| Formula | Symmetry | Case | Functional | Remark | Computed electronic band gap [eV] | measured |
|---|---|---|---|---|---|---|
| cadmium sulfide | #186 | (10-10) in-plane biaxial strain of +0.5% | HSE06@PBE | - | 2.02 | unstrained CdS (cubic, F-43m): band gap = 2.41 eV |
| CsRbSnI6 | #216 | +1.5% strain applied along the [111] axis | DFT (PBE) | doubtful: the gap is so narrow that the bands may be crossed or inverted | 0.14 | - |
| Hf3NbC2N2 | #8 | -1.5% strain applied along the [001] axis | DFT (PBE) | - | 0.00 | - |
| Ga4AlAs5 | #44 | -0.75% strain applied along the [100] axis | HSE06@PBE | - | 1.45 | Al0.2Ga0.8As (alloy, F-43m): band gap = 1.76 eV (film, low temperature, -400 mV bias, photocurrent onset) |
| Cu2InAlO4 | P-3m1 | +3% biaxial strain in the (10-10) plane | GW (G₀W₀@PBEsol) | - | 1.46 | - |
| MgCdS2 | #156 | +1.5% strain applied along the [11-20] axis | HSE06@PBE | - | 2.81 | - |
| MgZnO2 | #123 | [100] axis strained by -4.5%, remaining dimensions unchanged | HSE06@PBE | - | 3.81 | MgZnO2 (alloy, P63mc): band gap = 4.5 eV (film) |
| HfSnTe4 | #115 | - | LAK | - | 0.00 | - |
| wurtzite aluminum nitride | - | - | HSE06@PBE | - | 5.62 | band gap = 6.0 eV (hexagonal) |
| WMoO6 | Amm2 | +3% uniaxial strain along [010], other dimensions held | r2SCAN meta-GGA | - | 1.95 | - |
| SiWO5 | #6 | (001) in-plane biaxial strain of +1.5% | HSE06@PBE | - | 4.17 | - |
| Ga2AlN3 | #8 | - | PBEsol+D3(BJ) | - | 2.49 | Ga2AlN3 (alloy, P63mc): band gap = 4.09 eV (film, photoluminescence peak) |
| In2AsPO8 | #5 | - | PBE0@PBE | - | 4.58 | - |
| NiSi3P4 | #121 | pressure: 6 GPa | GW (G₀W₀@PBEsol) | - | 0.52 | - |
| PbSnSSe | #6 | (001) in-plane biaxial strain of -2% | GW (G₀W₀@PBE) | - | 0.52 | - |
| CsTlI2 | P-3m1 | - | PBE0@PBE | - | 4.35 | - |
| BaSrHf2O6 | #123 | - | DFT (PBE) | - | 3.75 | - |
| Ga3AlO6 | #8 | [001] axis strained by +1.5%, remaining dimensions unchanged | DFT (PBE) | - | 2.29 | Al0.5Ga1.5O3 (alloy, monoclinic beta, C2/m): band gap = 5.15 eV (film, XPS energy loss onset) |
| SiGe | C2/c | - | HSE06 hybrid DFT | doubtful: the step to a band edge, which was taken from another method's bands, may not hold here | 1.10 | Si0.5Ge0.5 (alloy, amorphous): optical gap = 1.45 eV (film, hydrogenated a-Si,Ge:H, about 50 at.% Ge, glow discharge, Tauc plot) |
| zirconium silicate | #216 | - | B3LYP | - | 6.67 | ZrSiO4 (amorphous): band gap = 6.0 eV |
| In2AlN3 | Imm2 | -3.6% uniaxial strain along [001] | LAK | - | 1.37 | - |
| Sn2SSe | P3m1 | on the lattice of Pb2SSe | DFT-LDA | - | 0.00 | - |
| Zr2N | #136 | - | SCAN | - | 0.00 | - |
| HfSeS | - | atomically thin sheet | HSE06@PBE | - | 1.53 | - |